In experiments on FeNi (alloy, Fm-3m), the Debye temperature is 419 K (from elastic constants, from low-temperature single-crystal elastic constants).
Q: What does r²SCAN give for L10 FeNi?
A: The longitudinal speed of sound in a polycrystal is 5.949 km/s, the transverse speed of sound in a polycrystal is 3.081 km/s and the elastic Debye temperature is 459.4 K.

Task: estimate the PBEsol result for NaCuTiF6 (P312).
Answer: longitudinal speed of sound in a polycrystal 5.088 km/s, transverse speed of sound in a polycrystal 2.422 km/s and elastic Debye temperature 353.2 K

Task: estimate the PBEsol result for NbTa7Mo (Imm2).
Answer: longitudinal speed of sound in a polycrystal 4.443 km/s, transverse speed of sound in a polycrystal 2.138 km/s and elastic Debye temperature 276.4 K

Q: What does HSE06 give for ZrTiB (Cm)?
A: The longitudinal speed of sound in a polycrystal is 6.937 km/s, the transverse speed of sound in a polycrystal is 4.051 km/s and the elastic Debye temperature is 542.8 K.